Calculated properties

Q: What does r2SCAN+SOC give for the (100) facet of YRhAu2 in I4/mmm (film 4.0 angstroms in thickness)?
A: The γ_surf is 1.44 J/m^2.

Task: estimate the PBEsol result for Y3Au2Zn3 in Cmcm (remark: without LO-TO splitting).
Answer: maximum zone-center phonon frequency (no LO-TO splitting) 200 cm-1

Q: What does PET-OMat-S+D3(BJ) (machine-learned potential) give for BiSb3S2Se4 in Pm?
A: The E_f is -0.32 eV per atom.

Task: estimate the CAM-B3LYP result for a neutral Se vacancy (V_Se) (next to 2 Bi, 3 In and 1 La) in LaIn2BiSe4 in P2/m (32-atom supercell) (remark: doubtful: differences from other cells or methods may come from unequal k-meshes, smearings or other settings).
Answer: theoretical largest gap near EF 3.018 eV and theoretical E_LUMO − E_HOMO 3.018 eV

Task: estimate the HSE06 result for a neutral P vacancy (next to 1 Ga and 3 In) in In3GaP3As in Amm2 (32-atom cell) (remark: doubtful: a missing or small moment may come from starting with too little spin, or none).
Answer: theoretical largest gap near EF 0.808 eV, net μ_spin per cell 0.000 Bohr magnetons and maximum local spin moment 0.000 Bohr magnetons

Q: What does HSEsol give for the (100) facet of CuBiSF2 in Cmcm (film 7.7 angstroms in thickness)?
A: The theoretical energy gap is 3.40 eV.

Task: estimate the LDA result for a Mn-on-Ga substitution (Mn_Ga) in hexagonal GaTe in P6_3/mmc (site fraction 1/16).
Answer: net μ_spin per cell 4.04 Bohr magnetons and maximum local spin moment 3.767 Bohr magnetons

Task: estimate the HSE06 result for the (010) facet of SnGe5 in P2_1/m (4.1 Å slab, dangling bonds saturated with H) (remark: doubtful: it includes the strain energy of another functional's geometry).
Answer: E_surf with the bulk solid and H2 molecules as reference states 0.282 J/m^2

Task: estimate the PBEsol result for a neutral Cl vacancy (V_Cl) (site 2 of 2) in Na2LiScCl6 in R3 (40-atom supercell).
Answer: net μ_spin per cell 1 Bohr magnetons and maximum local spin moment 0.246 Bohr magnetons

Q: What does PBEsol give for Sr2IrBiO6 in P-1 (remark: not the ground state)?
A: The magnetization M is 0.11 μB/atom.

Task: estimate the HSE06 result for a P-on-S substitution (P_S) (site 2 of 3) in Sr2Hf3S8 in C2/m (site fraction 1/16).
Answer: substitution energy E_sub 2.82 eV

Q: What does PBEsol give for the (110) surface of Fe3Co2 in P4/mmm (4.0 Å film)?
A: The γ_surf is 2.69 J/m^2.

Q: What does optB88-vdW give for HfS3 in P21/m?
A: The theoretical largest gap near EF is 1.091 eV and the theoretical E_LUMO − E_HOMO is 1.091 eV.
As measured, it has a band gap of 1.95 eV.

Q: What does HSE06 give for neutral antisite Ti on the Ta sublattice (Ti_Ta) (site 2 of 4) in Ta5Ti3C8 in C222 (32-atom simulation cell, with respect to the elemental phases) (remark: doubtful: it includes the strain energy of another functional's geometry)?
A: The formation enthalpy is -0.59 eV.

Q: What does PBEsol give for a neutral Al-on-Au antisite (12-fold site) in Au3Al2 in R-3m (35-atom cell, Au-rich)?
A: The formation enthalpy is 0.58 eV.

Task: estimate the OFR2 result for a slab model of the (0001) surface of Co2Se3 (ca. 10 Å thick, outermost cobalt exchanged for iron) (remark: doubtful: the cells may differ in a second way, such as a distortion that only some of them made, so their differences needn't come from the stated change).
Answer: near-Fermi-level density of states (DOS, window half-width ≈ 0.2 eV) 0.465 states/eV per atom

Q: What does r²SCAN give for the (100) surface of HfCoSi in I4/mmm (3.7 Å film)?
A: The theoretical energy gap is 0.00 eV.

Q: What does HSE06 give for Nb5Ge2Sb in Fmmm?
A: The near-Fermi-level density of states (DOS, window half-width ≈ 0.4 eV) is 0.442 states/eV per atom.

Q: What does r²SCAN give for the (10-10) facet of Cs3AuO in P6_3/mmc (film 6.7 angstroms in thickness)?
A: The γ_surf is 0.10 J/m^2.

Q: What does HSE06 give for a Bi-on-Ge substitution (Bi_Ge) (4-fold site) in Y2Pd4GaGe3 in C222 (site fraction 1/9)?
A: The near-Fermi-level density of states (DOS, window half-width ≈ 0.4 eV) is 0.398 states/eV per atom.

Q: What does rev-vdW-DF2 give for Bi2Sb2Ga2Te9 in C2/m?
A: The volume is 31.7 Å³/atom.

Q: What does PBEsol give for a Gd-on-Y substitution (Gd_Y) in YSi2 in P6/mmm (site fraction 1/8)?
A: The unit-cell parameter a is 4.072 Å, the lattice parameter c is 3.893 Å, the mean dopant–neighbour distance over the 12 closest atoms is 3.055 Å and the change in average atomic volume is 0.061 %.

Q: What does HSE06 give for the (010) facet of LiMnF4 in P2_1/c (film 9.3 angstroms in thickness)?
A: The ionization potential is 9.13 eV.

Q: What does HSE06+D3(BJ) give for a Br-on-Se substitution (Br_Se) in V2Se in P4/nmm (site fraction 1/8) (remark: doubtful: it includes the strain energy of another functional's geometry)?
A: The substitution energy E_sub is 1.15 eV.